{"formula": "orthorhombic MgZr3Ir2NiAl2", "sg": "Amm2, #38", "xc": "AM05", "calculated band gap [eV]": 0.00}
{"formula": "In3GaAlP5", "sg": "Cm", "xc": "PET-OMat-S (machine-learned potential)", "formation energy from the elements [eV per atom]": -0.34}
{"formula": "tetragonal Ni2AuAl", "sg": "P4/mmm, #123", "xc": "DFT-HSE06", "calculated band gap [eV]": 0.00}
{"formula": "cubic Nb6AlBi", "sg": "Pm-3, #200", "xc": "DFT-HSE06", "mean density of states in a window of roughly ±0.2 eV centred on E_F [states/eV per atom]": 0.989}
{"formula": "tetragonal Nb2Ag", "sg": "P4/nmm, #129", "xc": "PET-OMAD-S (machine-learned potential)", "mean atomic volume [Å³ per atom]": 17.3}
{"formula": "rhombohedral Lu2BiPO6", "sg": "R3m, #160", "xc": "DFT-PBEsol", "compression modulus [GPa]": 78}
{"formula": "rhombohedral GST124 (GeSb2Te4)", "sg": "R3m, #160", "case": "-1% (0001) biaxial strain", "xc": "LAK", "calculated direct band gap [eV]": 0.225}
{"formula": "tetragonal ordered Cd0.5Hg0.5Te", "sg": "P-4m2, #115", "case": "superlattice with a 4 + 4 repeat", "xc": "DFT-HSE06", "calculated band gap [eV]": 0.57}
{"formula": "monoclinic Co3IrPt8", "sg": "C2/m, #12", "xc": "DFT-PBEsol", "average nearest-neighbor distance around Ir (CN = 12) [Å]": 2.714, "average nearest-neighbor distance around Co (CN = 12) [Å]": 2.695}
{"formula": "Ag5Cu", "sg": "P4/mmm", "xc": "DFT-HSE06", "mean atomic volume [Å³ per atom]": 16.8}
{"formula": "monoclinic scandium aluminate (ScAlO3)", "sg": "P21/m, #11", "case": "+3% (100) biaxial strain", "xc": "TASK", "calculated band gap [eV]": 6.13}
{"formula": "cubic KCs2P", "sg": "Fm-3m, #225", "xc": "optPBE-vdW", "lowest zone-center optical phonon frequency (negative if imaginary) [cm-1]": 58.73}
{"formula": "tetragonal RuIn3", "sg": "P42/mnm, #136", "case": "+2% (110) biaxial strain", "xc": "AM05", "calculated band gap [eV]": 0.20}
{"formula": "ilmenite nickel titanate", "sg": "R-3, #148", "xc": "DFT-HSE06", "remark": "not the ground state", "magnetic moment [μB per atom]": 0.40, "experiment": "saturation moment per atom = 0.446 μB (in a saturating field, 1.5 K, pulsed-field magnetisation)"}
{"formula": "KLiS", "sg": "P-6m2", "xc": "DFT-PBEsol", "lowest zone-center optical phonon frequency (negative if imaginary) [cm-1]": 131.8, "average electronic part of the relative permittivity": 3.635, "isotropically averaged refractive index n(λ → ∞)": 1.907, "signed birefringence (n_ε − n_ω)": 0.026}
{"formula": "tetragonal Ag2IrNiCu2Al2", "sg": "P-4m2, #115", "xc": "PET-OMat-S (machine-learned potential)", "mean atomic volume [Å³ per atom]": 14.0}
{"formula": "tetragonal MgGa2SnN4", "sg": "I-42m, #121", "xc": "HSE12s", "elastic tensor component C13 [GPa]": 140.6, "elastic tensor component C33 [GPa]": 251.2, "elastic tensor component C44 [GPa]": 132.9, "VRH Poisson's ratio": 0.278, "polycrystalline longitudinal sound velocity [km s⁻¹]": 7.200, "shear sound speed (polycrystalline) [km s⁻¹]": 3.992}
{"formula": "monoclinic Ca4La3YZn4", "sg": "Cm, #8", "xc": "SevenNet-0 (machine-learned potential)", "G_VRH [GPa]": 12.00, "E_VRH [GPa]": 32.14, "Γ-point frequency of the computational cell's topmost phonon branch [cm-1]": 157.0, "energy relative to the composition-weighted average of CaLaZn and CaYZn in their I4mm forms [meV/atom]": 2.393, "VRH Poisson's ratio": 0.339, "polycrystalline longitudinal sound velocity [km s⁻¹]": 3.389}
{"formula": "monoclinic TiNb5N3", "sg": "Cm, #8", "xc": "DFT-r2SCAN", "crystallographic density D_x [g/cm³]": 7.728, "average nearest-neighbor distance ⟨d_NN⟩ [Å]": 2.131, "unit-cell parameter a [Å]": 5.254, "unit-cell edge length b [Å]": 9.191, "c lattice constant [Å]": 4.935, "β angle of the conventional unit cell [°]": 91.15}
{"formula": "tetragonal CaAuAgGe2", "sg": "I-4m2, #119", "xc": "BLYP", "formation energy from the elements [eV per atom]": -0.35}
{"formula": "RbSbO2", "sg": "C2/c", "xc": "DFT-PBEsol", "mean atomic volume [Å³ per atom]": 20.7}
{"formula": "tetragonal Cs2HfBr5I", "sg": "I4mm, #107", "case": "+1% [110] uniaxial strain", "xc": "DFT-r2SCAN", "lowest zone-center optical phonon frequency (negative if imaginary) [cm-1]": 22.28, "average electronic part of the relative permittivity": 3.215, "isotropically averaged refractive index n(λ → ∞)": 1.793}
{"formula": "tetragonal ordered Cd0.5Hg0.5C2N2Se2", "sg": "I-4, #82", "xc": "MACE-MPA-0 (machine-learned potential)", "formation energy from the elements [eV per atom]": 0.19}
{"formula": "trigonal Al2BP2As", "sg": "P3m1, #156", "xc": "DFT-PBEsol", "remark": "doubtful", "average electronic part of the relative permittivity": 9.798, "average lattice thermal conductivity at room temperature [W/mK]": 41.58, "phonon thermal conductivity perpendicular to the c-axis at room temperature [W/mK]": 45.79, "c-axis component of the lattice thermal conductivity tensor at room temperature [W/mK]": 33.17, "lattice thermal conductivity (κ_xx + κ_yy + κ_zz)/3 at room temperature with one isotope per element [W/mK]": 41.84, "isotropically averaged refractive index n(λ → ∞)": 3.130}